MoNiSi (F-43m) by SevenNet-0 (machine-learned potential) (remark: without LO-TO splitting) → maximum zone-center phonon frequency (no LO-TO splitting) 285 cm^-1
Ge3Si (P63mc) by MACE-MPA-0 (machine-learned potential) (remark: without LO-TO splitting) → maximum zone-center phonon frequency (no LO-TO splitting) 343 cm^-1
MgSnGe2N4 (Cm) by SevenNet-0 (machine-learned potential) (remark: without LO-TO splitting) → maximum zone-center phonon frequency (no LO-TO splitting) 682 cm^-1
ordered Hf0.25Zr0.75O2 (I-42m), external pressure of 12 GPa by PBEsol (remark: without LO-TO splitting) → maximum zone-center phonon frequency (no LO-TO splitting) 714 cm^-1
hexagonal barium metatitanate (P63/mmc), under uniaxial strain of -1% in the [1-100] direction by PET-MAD-S 1.6 (machine-learned potential) (remark: without LO-TO splitting) → maximum zone-center phonon frequency (no LO-TO splitting) 782 cm^-1; vs expt.: unstrained BaTiO3 (P4mm): highest zone-centre phonon = 515 cm⁻¹ (single crystal, Raman)
As2BIn3P2 (R3m) by r2SCAN (remark: without LO-TO splitting) → maximum zone-center phonon frequency (no LO-TO splitting) 700 cm^-1
3R graphite (carbon), -2% biaxial strain parallel to (0001) by GFN1-xTB (tight binding) (remark: without LO-TO splitting) → maximum zone-center phonon frequency (no LO-TO splitting) 1631 cm^-1; vs expt.: unstrained C (diamond, Fd-3m): highest zone-centre phonon = 1332 cm⁻¹ (single crystal, T2g, Raman)
rock salt cadmium monoxide, under uniaxial strain of +1.6% in the [110] direction, other dimensions fixed by PBEsol (remark: without LO-TO splitting) → maximum zone-center phonon frequency (no LO-TO splitting) 251 cm^-1; vs expt.: unstrained CdO (rocksalt, Fm-3m): highest zone-centre phonon = 262 cm⁻¹ (infrared measurements)
cubic zirconium(IV) oxide (Fm-3m), external pressure of 8 GPa by rigid-ion Morse (force field) (remark: without LO-TO splitting) → maximum zone-center phonon frequency (no LO-TO splitting) 742 cm^-1; vs expt.: ZrO2 (monoclinic, P21/c) at ambient pressure: highest zone-centre phonon = 753 cm⁻¹ (powder, Raman spectroscopy)
Cd3MgO8Zn4 (P3m1) by MACE-MPA-0 (machine-learned potential) (remark: without LO-TO splitting) → maximum zone-center phonon frequency (no LO-TO splitting) 545 cm^-1
As2CrMn (P-3m1) by SevenNet-l3i5 (machine-learned potential) (remark: without LO-TO splitting) → maximum zone-center phonon frequency (no LO-TO splitting) 219 cm^-1
Fe2Ni (Fm-3m) by PBEsol (remark: without LO-TO splitting) → maximum zone-center phonon frequency (no LO-TO splitting) 274 cm^-1
InGa2AlSb4 (R3m) by PET-MAD-S 1.6 (machine-learned potential) (remark: without LO-TO splitting) → maximum zone-center phonon frequency (no LO-TO splitting) 317 cm^-1
alpha-aluminium trifluoride (R-3c), +1% biaxial strain parallel to (0001) by PBEsol (remark: without LO-TO splitting) → maximum zone-center phonon frequency (no LO-TO splitting) 696 cm^-1
Ba2AlTaO6 (Fm-3m) by PBEsol (remark: doubtful; without LO-TO splitting) → maximum zone-center phonon frequency (no LO-TO splitting) 780 cm^-1
gamma-indium(II) selenide (R3m), under uniaxial strain of -3% in the [0001] direction, other dimensions fixed by LDA (remark: without LO-TO splitting) → maximum zone-center phonon frequency (no LO-TO splitting) 232 cm^-1; vs expt.: unstrained InSe (gamma (layered), R3m): highest zone-centre phonon = 227 cm⁻¹ (Raman)